Ca2PbWO6 in C2/m was studied in HSEsol, where its mean atomic volume equals 13.9 Å^3/atom. Within BEEF-vdW, LaSrF5 in C2/c, monoclinic is found to have a mean atomic volume of 16.1 Å^3/atom. Al2Ga3N4P in R3m, rhombohedral (biaxial ε∥ = -1%, (10-10) plane) was studied in r²SCAN+D3(BJ), where its mean atomic volume equals 12.2 Å^3/atom. CaGeO3 in Cmcm was studied in r2SCAN, where its mean atomic volume equals 10.4 Å^3/atom. Measurements on CaGeO3 (Pnma) find a volume of 10.32 Å³/atom (diffraction).